{"compound": "CdI2-type SnSe2", "method": "PET-OMAD-S+D3(BJ) (machine-learned potential)", "remark": "doubtful: it relaxed to a cell whose proportions differ from the given one's by over 8%", "cell volume per atom [Å^3/atom]": 23.3, "experimental value": "volume 25.73 Å³/atom (diffraction)"}
{"compound": "PbSiGe2", "space_group": "Cm", "method": "PBEsol", "cell volume per atom [Å^3/atom]": 25.9}